First-principles data

compound	symmetry	system	method	remark	theoretical bandgap energy [eV]	experimental value
Ge2SSe	-	sheet, +2.4% biaxial strain in its plane	GGA-PBEsol	-	1.25	-
InAlO3	P63/mmc	-	r²SCAN+rVV10	-	3.00	-
orthorhombic Sb2Se3	Pnma	+2% biaxial strain in the (100) plane, other dimensions held	PBE+D3(BJ)	-	0.83	unstrained Sb2Se3 (Pnma): band gap 1.2 eV (300 K)
In2SeS	-	freestanding sheet, -1% biaxial strain in its plane	HSE03	-	2.37	-
cubic GaAs	-	+1.5% biaxial strain in the (001) plane	PBEsol0	-	1.47	unstrained GaAs (sphalerite, F-43m): band gap 1.43 eV (at Γ)
monoclinic NbW2MoSi8	P2/m	+1% biaxial strain in the (010) plane	r²SCAN	-	0.00	-
Mo2S3Se	P3m1	+3% biaxial strain in the (0001) plane, other dimensions held	GFN1-xTB (tight binding)	doubtful: it relaxed to a cell whose proportions differ from the given one's by over 8%	0.41	Mo2S3Se (alloy, P63/mmc): optical gap 1.79 eV (1 layer, photoluminescence)
trigonal Pt3S2Se4	P-3m1	-	optB88-vdW	-	0.00	-
MgZn2O3	Imm2	at 5 GPa	HSE06@PBE	-	3.38	MgZn2O3 (alloy, P63mc): band gap 3.99 eV (film, optical transmission)
w-BN	P6_3mc	-3% uniaxial strain along [0001]	GW (G₀W₀@PBE)	-	6.87	unstrained BN (phase not stated): band gap 6.4 eV (300 K, indirect)
TaVGe2Si2	Cm	-	rSCAN	-	0.00	-
tetragonal TiNbO4	P-4m2	at 6 GPa	GGA-PBEsol	-	0.00	-
monoclinic LiGeTaO5	C2/c	-1.2% uniaxial strain along [010]	HSE06@PBE	-	5.77	-
beta-Ga2O3	C2/m	+3% biaxial strain in the (001) plane	PBE0@PBE	-	4.23	unstrained Ga2O3 (C2/m): band gap 4.9 eV (bulk)
monoclinic SnPS3	C2/m	-	PBE+D2	-	0.84	-
cubic Si3C5	P-43m	-1.5% biaxial strain in the (001) plane	GFN1-xTB (tight binding)	-	1.87	-